Computed values

* W3S5Te, sheet, +0.75% biaxial strain in its plane: GFN1-xTB (tight binding) strain energy 1.302 meV per atom, mean in-plane 2D stress (positive = tensile) 0.904 N/m
* cubic BiAuCa: PBE+D3 (remark: without LO-TO splitting) highest optical phonon frequency at Γ 172 cm-1
* rutile-type silicon(IV) oxide, +2.25% [001]/[110] shear strain: SevenNet-l3i5 (machine-learned potential) strain energy 2.427 meV per atom, shearing stress (τ) 4.294 GPa
* Cu2AlCo (P4mm): EAM (force field) (remark: doubtful: it relaxed to a cell whose proportions differ from the given one's by over 8%) Voigt–Reuss–Hill shear modulus 31.36 GPa, VRH Young's modulus 85.60 GPa, second-order elastic constant C11 116.4 GPa, second-order elastic constant C12 101.2 GPa, second-order elastic constant C13 101.1 GPa, second-order elastic constant C33 111.8 GPa
* BiSbI6 (R3): HSE06@PBE computed electronic band gap 2.7 eV
* CdI2 (cadmium diiodide), two-dimensional (2D) nanosheet: WC electron band mass 0.48 mₑ
* NbWCAs (Pmma): PET-MAD-S 1.6 (machine-learned potential) lowest optical-branch frequency at the BZ center (negative for an imaginary mode) 92.26 cm-1
* ZrHf3Ba4S12 (P-1), uniaxial [001] strain of -1%: DFT (PBEsol) directionally averaged hole effective mass (harmonic mean) 0.343 mₑ, strain energy 0.966 meV per atom, applied uniaxial stress (σ > 0 for tension) -1.248 GPa
* epsilon-cobalt monosilicide: DFT (PBE) (remark: without LO-TO splitting) highest optical phonon frequency at Γ 429 cm-1 [experiment: highest zone-centre phonon = 423.4 cm⁻¹ (B20 cubic, single crystal, 40 K, inelastic neutron scattering)]
* Ni (Fm-3m), -2.25% uniaxial strain along [110]: r2SCAN meta-GGA electronic DOS in a window of about ±0.2 eV centered on the Fermi energy 1.267 states/eV per atom, mean Fermi velocity ⟨vF⟩ 3.465 10⁵ m/s, spin polarization near the Fermi level -77.30 %, maximum local spin moment 0.715 μB [experiment: unstrained Ni (Fm-3m): ordered moment = 0.6 μB (for Ni, reduced to saturation at 0 K)]
* PtFe2CrTi4 (R3m): DFT (PBEsol) (remark: doubtful: it includes the strain energy of another functional's geometry) heat of formation -0.5 eV per atom
* rock-salt HfC (Fm-3m): DFT (PBE) (remark: without LO-TO splitting) highest optical phonon frequency at Γ 426 cm-1
* CsRbSn2Cl6 (P4/mmm): PW91 electron band mass 0.15 mₑ
* TaGaSe4 (P2/m): PBE+D3(BJ) mean atomic volume 22 Å³/atom
* Al5Cu2Ni2Ir (Cm): PET-OMat-S (machine-learned potential) K0 140 GPa
* body-centered cubic metallic silver: DFT (PBEsol) ρ_calc 10.65 g cm⁻³, average nearest-neighbor distance 2.796 angstrom, length of lattice vector a 3.228 angstrom, mean distance between the silver site and the 8 closest atoms 2.796 angstrom [experiment: Ag (phase not stated): density = 10.5 g/cm³ (293 K, cubic)]